Simulation summary

copper(II) fluoride in Cmce, orthorhombic / optB88-vdW (remark: not the ground state; doubtful: the run may have ended in a false, metastable or unconverged electronic or spin state) / largest on-site spin moment 0.000 μ_B; vs lab value: CuF2 (monoclinic distorted rutile, P21/c): ordered moment = 0.75 μB (for Cu, neutron powder diffraction)
Ti-Ir-Ni compound Ti₆IrNi in Pm3̄, cubic / GGA-PBEsol / V/N 15 Å³/atom
BTl₃Al₃Sb₇ in R3m, rhombohedral / SevenNet-l3i5 (machine-learned potential) / G_VRH 9.44 GPa / polycrystalline Young's modulus (Hill) 26.31 GPa / stiffness matrix element C11 49.37 GPa / stiffness matrix element C12 32.39 GPa / stiffness matrix element C13 36.00 GPa / stiffness matrix element C33 71.34 GPa
palladium thallium antimonide Pd₅TlSb in P4/mmm, tetragonal / PET-OMAD-S (machine-learned potential) (remark: without LO-TO splitting) / highest optical phonon frequency at Γ 216 cm-1
ruthenium iron phosphide RuFeP₄ in P2/m, monoclinic, +2% biaxial strain in the (001) plane, other dimensions held / HSE / calculated energy gap 1.0 eV
W-Ru-Co compound W₂RuCo₃ in R3̄m, rhombohedral / TM (remark: doubtful: it includes the strain energy of another functional's geometry) / ΔHf 0.1 eV atom⁻¹
cesium barium cadmium arsenide Cs₂BaCdAs₂ in I4mm, tetragonal / LDA (remark: doubtful: it includes the strain energy of another functional's geometry) / total energy with respect to the P4̄m2-ordered phase 16.17 meV/atom
sodium tin trichloride in Pm, monoclinic / LDA / average electron effective mass 0.81 m₀